First-principles data

Crystal; Symmetry; System; Method; Remark; Result; measured
ordered Sn0.75Si0.25O2; No. 10; -; CHGNet 0.3.0 (machine-learned potential); -; V/N 11 Å^3/atom; -
C1 Ge1 Si1 Sn1; No. 156; -; rev-vdW-DF2; -; E_form 0.5 eV/atom; -
Br6 Mg2 Sn1; -; sheet, in-plane strain: +1.6%, biaxial; PBE; -; EA 3.4 eV; -
Mn3AuZn2; P-3m1; -; LDA; -; net magnetic moment μ 1.6 μB/atom; -
HfZr3Se8; C222; -; r2SCAN; -; calculated bandgap 0.3 eV; -
C1 Ge3 Si1; No. 160; -3% axial strain along [0001] at fixed cross-section; PET-OMat-S (machine-learned potential); -; "elastic strain energy 10.80 meV atom⁻¹; uniaxial stress (tension positive) -6.393 GPa"; -
K2CuF4 (potassium tetrafluorocuprate(II)); No. 14; -; PBE+D3(BJ); -; highest spin magnetic moment among all atomic sites 0.656 μ_B; -
Ba1 Pb1; No. 63; -; rSCAN; -; "density of states within about 0.2 eV of the Fermi energy 0.351 states/eV per atom; average electron speed at the Fermi level 3.952 10⁵ m/s"; -
CdZnP2S6; C2; -1% biaxial strain in the (001) plane; PBE+D3(BJ); -; "hole effective mass (harmonic mean over directions) 0.813 m₀; elastic strain energy 2.035 meV atom⁻¹; average in-plane normal stress (+ tensile, − compressive) -1.456 GPa"; -
orthorhombic Cu3AsS4; -; +0.8% equibiaxial strain in (001); PBE; -; V/N 19 Å^3/atom; unstrained Cu3AsS4 (Pmn21): volume 18.46 Å³/atom (diffraction)
BaSrTi2O6 (BST50); No. 107; -; PET-OMat-S (machine-learned potential); -; V/N 13 Å^3/atom; -
Cd3 Hg1 Te5 Zn1; No. 8; -; PBEsol; -; me* 0.04 m₀; -
Hf1 N1 Ta1; No. 129; -; LAK; -; density of states within about 0.2 eV of the Fermi energy 0.389 states/eV per atom; -
η-Mo4Co2C; -; -; PBE; -; V/N 13 Å^3/atom; -
Ba2ZrTiO6; P4/mmm; +3% uniaxial strain along [001]; PBEsol; doubtful; hole effective mass (harmonic mean over directions) 1.193 m₀; -
Ag3 Au3 Sn2; No. 25; -; PBEsol; -; V/N 19 Å^3/atom; -
ReSSe; -; sheet, on the lattice of WSSe; WC; -; "density of states within about 0.2 eV of the Fermi energy 1.287 states/eV per atom; highest spin magnetic moment among all atomic sites 0.002 μ_B"; -
InGaAl2N4; Pm; -; HSEsol; -; calculated lowest direct bandgap 2.873 eV; -
Nb1 Si6 Ta2; No. 21; -1.5% biaxial strain in (001), no Poisson relaxation; CHGNet 0.3.0 (machine-learned potential); -; "elastic strain energy 6.669 meV atom⁻¹; average in-plane normal stress (+ tensile, − compressive) -4.686 GPa"; -
Ag3CdNiSe4; P-43m; no spin; PBE; doubtful; total energy relative to the FM-initialised calculation 14.89 meV per Ni atom; -
C2 Ti1 V1; No. 166; -; PBEsol; -; "density ρ 5.468 g/cm3; ⟨dNN⟩ 2.093 Å; length of lattice vector a 2.974 Å; lattice parameter c 14.61 Å; average nearest-neighbor distance at the 6-coordinate Ti site 2.130 Å"; -
Ge1 O8 Si2 Sn1; No. 35; under uniaxial strain of -1% in the [100] direction; HSE06@PBE; -; calculated bandgap 4.0 eV; -
Zr3SiGe2O12; P2; -; PBE; -; E_form -2.6 eV/atom; -
FeCoPt; I4mm; -; LDA; -; net magnetic moment μ 1.5 μB/atom; -
Ag1 Cd1 Sb1; No. 216; -; PET-OMat-S (machine-learned potential); -; V/N 25 Å^3/atom; -
Rb4 S4 V1; No. 215; -; revPBE; -; "density of states within about 0.2 eV of the Fermi energy 0.588 states/eV per atom; spin polarization around the Fermi energy 100 %; highest spin magnetic moment among all atomic sites 0.949 μ_B"; -
AlB2 (aluminum diboride); No. 191; +2.25% biaxial strain in (10-10), no Poisson relaxation; WC; without LO-TO splitting; highest phonon wavenumber at q = 0 (without LO–TO splitting) 978 cm^-1; unstrained AlB2 (hexagonal AlB2-type, P6/mmm): highest zone-centre phonon 980 cm⁻¹ (Raman scattering)
zinc-blende ZnSe; F-43m; -; MS2; -; V/N 23 Å^3/atom; volume 22.55 Å³/atom (diffraction)
Cd1 Hg1 Te5 Zn3; No. 8; +3% axial strain along [001] at fixed cross-section; PBEsol; -; "hole effective mass (harmonic mean over directions) 0.101 m₀; elastic strain energy 4.907 meV atom⁻¹; uniaxial stress (tension positive) 1.821 GPa"; -
Co1 Fe2 Pd1; No. 123; +4.5% shear deformation between [100] and [001]; EAM (force field); -; "elastic strain energy 6.597 meV atom⁻¹; shear component of the stress tensor 3.777 GPa"; -
Hf1 Se4 V1; No. 65; +3% axial strain along [100] at fixed cross-section; HSE06; -; highest spin magnetic moment among all atomic sites 1.841 μ_B; -
Cd2 Hf1 O6 Zr1; No. 225; -; r2SCAN; doubtful; density of states within about 0.2 eV of the Fermi energy 0.024 states/eV per atom; -